Formula, Space group, Functional, Volume [A^3/atom], measured
KEuBr3, Cmcm, r2SCAN+rVV10, 33.7, -
nickel(III) sulfate (Ni₂(SO₄)₃), R3̄, r2SCAN+U, 12.3, -
Sm₂Te₄O₁₁, C2/c, DFT (r2SCAN), 15.1, "volume = 14.91 Å³/atom (298 K, diffraction)"
MnCr₂GeSe₆, R3, DFT (r2SCAN), 20.9, -
strontium astatide (SrAt₂), P3̄m1, r2SCAN+rVV10, 48.1, -
Mo₃Ir₅ intermetallic, Amm2, DFT (r2SCAN), 14.6, -
NaCaI₃ (sodium calcium iodide), P6̄c2, r2SCAN+rVV10, 37.9, -
Fe2OF3, Imma, r2SCAN+U, 11.6, -
Cu3AuZn3, P-1, DFT (r2SCAN), 13.3, -
U₃Cu₂Sb₃ (uranium copper antimonide), P6₃/mmc, DFT (r2SCAN), 25.4, -
K2PbGeO4, Pmn21, DFT (r2SCAN), 18.5, -
Rb3InH6, Cmc21, DFT (r2SCAN), 23.3, -